Crystal	Symmetry	Case	observed	Theory	Calculated band gap E_g [eV]
BST 50/50	P4mm	-	Ba0.5Sr0.5TiO3 (alloy, Pm-3m): optical gap 3.05 eV (film, spin-coated at 5500 rpm on Si, annealed at 850 C, Tauc plot from reflectance)	B3LYP	3.59
Zn2CdHg3Te6(010) slab	Cm	6.7 Å film	-	DFT-LDA	1.94
ordered In0.4Sc0.6N	Immm	-	-	GGA-PBEsol	1.06
chalcopyrite magnesium silicon nitride(110) slab	-	4.9 Å film	bulk MgSiN2 (Pna21): band gap 5.6 eV (X-ray emission and absorption)	HSE06@PBE	3.20
InGa4PSb4	Cm	-	-	PBEsol+D3(BJ)	0.00
TiCuAl3(11-20) slab	P3m1	8.3 Å film	-	GGA-PBE	0.00
TiPt2S2Se4	-	sheet	-	GGA-PBEsol	0.53
hcp Hf	P63/mmc	-	band gap 0 eV (hcp, a metal, no gap)	revPBE	0.00
HfSSe	P3m1	sheet, 2 layers	-	HSE06@PBE	1.46
Ta5VC6	C2/m	(100) surface, 13.2 Å film	-	GGA-PBEsol	0.00
tetragonal LaOBiS2	-	-	band gap 1.0 eV (tetragonal layered, CeOBiS2 type, powder, diffuse reflectance)	vdW-DF	0.94
ScGa3O6	R3	-	-	PBE0	5.45